When FNb2O7Sb (Cmmm) is calculated with r2SCAN, the volume is 12 Å³ per atom.
We ran PET-OMAD-S (machine-learned potential) on AsBBaIr2 (I4mm) (+5.4% shear deformation between [110] and [001]) and found that its strain energy per atom is 7.285 meV atom⁻¹ and its shear stress τ is 2.346 GPa.
We ran LDA on Y4AsN2Se (P2/m) and found that its mean density of states in a window of roughly ±0.2 eV centred on EF is 0.247 states/eV per atom.
When AmO2 (P42/mnm) is calculated with WC, the total magnetic moment per atom is 1.7 μ_B/atom.
We ran HSE06 on GeSn4Te5 (R-3m) and found that its theoretical electronic band gap is 0.2 eV.
When Pd8Te (I4/mmm) (+2.25% axial strain along [110] at fixed cross-section) is calculated with MACE-MPA-0 (machine-learned potential), the strain energy per atom is 3.876 meV atom⁻¹ and the σ_uniaxial (tensile > 0) is 3.381 GPa.
Experiment gives YTaO4 (C2/c) at ambient pressure a highest zone-centre phonon of 825 cm⁻¹ (powder, Raman at room temperature). We ran SevenNet-0 (machine-learned potential) on YTaO4 (P-4m2) (at 5 GPa) (remark: without LO-TO splitting) and found that its maximum zone-center phonon frequency (no LO-TO splitting) is 697 1/cm.
When AgBaSbSr (F-43m) is calculated with AM05, the volume is 33 Å³ per atom.
We ran MS-PBEl on Mn3Sn (P63/mmc) and found that its total magnetic moment per atom is 1.3 μ_B/atom.
We ran PBEsol on Cd2Hg3S5 (R3m) (uniaxial [1-100] strain of +1.2%) (remark: doubtful: the gap is so narrow that the bands may be crossed or inverted) and found that its theoretical Eg (direct) is 0.103 eV.
When In3GaP3Sb (Amm2) is calculated with PBEsol, the ΘD (elastic) is 280.5 K.
We ran r2SCAN+rVV10 on Se3Ti2 (R-3m) (uniaxial [11-20] strain of +1%) and found that its theoretical electronic band gap is 0.0 eV.
When W3MoO12 (I4mm) is calculated with r2SCAN, the cell length a is 7.511 Å, the lattice parameter c is 7.963 Å and the ρ_calc is 6.206 g/cc.
We ran r2SCAN on PtNiCu2Al6 (P3m1) (+1% biaxial strain in the (0001) plane) and found that its volume is 15 Å³ per atom.
When Pb2ScBiSn2O9 (Cmmm) (on the lattice of Ba2ScBiSn2O9) is calculated with r2SCAN, the median ħω of optical transitions is 5.833 eV.
When IrSbP (P21/c) (-0.8% biaxial strain in the (001) plane) is calculated with SevenNet-0 (machine-learned potential), the volume is 19 Å³ per atom.
We ran r2SCAN on Ag6CsRbTe4 (C2/m) (uniaxial [001] strain of +0.8%) and found that its volume is 38 Å³ per atom.
We ran LAK on In3LaPd2RhY2 (Amm2) and found that its R(589 nm) is 45.68 %, its 589 nm refractive index is 2.979, its extinction coefficient κ (λ = 589 nm) is 2.471, its 193 nm refractive index is 1.193 and its extinction coefficient κ (λ = 193 nm) is 1.724.
Experimentally, Mg2S4Sn (orthorhombic, Pnma) has a band gap of 2.05 eV (approximate). When Mg2S4Sn (I-42m) is calculated with LDA, the theoretical Eg (direct) is 2.076 eV.
We ran rMS-RPBEl on NpCuAsO (P4/nmm) and found that its total magnetic moment per atom is 0.8 μ_B/atom.
We ran MACE-MPA-0+D3(BJ) (machine-learned potential) on Cd4SSe2Te (P-4m2) and found that its polycrystalline shear modulus in the Voigt-Reuss-Hill approximation is 12.29 GPa, its Hill Young's modulus EH is 33.87 GPa, its elastic modulus C11 is 67.28 GPa, its elastic modulus C12 is 29.63 GPa, its elastic modulus C13 is 42.08 GPa and its elastic modulus C33 is 53.32 GPa.
We ran TASK on RbLiAg2Te2 (P-3m1) and found that its electron effective mass m* is 0.20 m₀.
When CdMgS6Zn4 (P3m1) is calculated with WC, the formation energy from the elements is -0.9 eV per atom.
We ran MACE-MPA-0+D3(BJ) (machine-learned potential) on Br2H2OSZr2 (Pm) (+1.2% shear deformation between [100] and [010]) and found that its strain energy per atom is 0.498 meV atom⁻¹ and its shear stress τ is 0.787 GPa.
When unstrained TiO2 (anatase, I41/amd) is measured, the band gap is 3.14 eV (powder, single-beam photoacoustic spectroscopy). We ran GLLB-SC on anatase TiO2 (I41/amd) (+2.25% shear strain between [001] and [100]) and found that its theoretical electronic band gap is 4.4 eV.
We ran HSE06 on triclinic CaGe2O5 (-2.25% equibiaxial strain in (001)) and found that its maximum distance from O to its first-shell neighbors is 1.950 Å and its strain perpendicular to the (001) plane is 1.415 %.
We ran HSE06 on GeMn2Rh3 (P-3m1) (6 GPa) and found that its S-wave velocity of the polycrystalline material is 3.252 km s⁻¹ and its ΘD (elastic) is 453.1 K.
When AsLa4Te7 (P-4m2) is calculated with HSE06, the volume is 31 Å³ per atom.
We ran r2SCAN+rVV10 on O3PdTe (P21/m) (under biaxial strain of +2% in the (001) plane, other dimensions fixed) and found that its mean NN distance is 1.927 Å, its shortest center-to-vertex distance in the Te coordination polyhedron is 1.886 Å and its maximum distance from Te to its first-shell neighbors is 1.960 Å.
When FeNb8 (Fmmm) (2 GPa) is calculated with r2SCAN, the volume is 17 Å³ per atom.
When HfZrZn12In2 (I4/mmm) (on the lattice of HfZrPd12In2) is calculated with r2SCAN, the mean density of states in a window of roughly ±0.4 eV centred on EF is 0.416 states/eV per atom.
When AsGaN3Sc3 (P3m1) is calculated with HSE06 (remark: doubtful: it includes the strain energy of another functional's geometry), the formation energy from the elements is -1.1 eV per atom.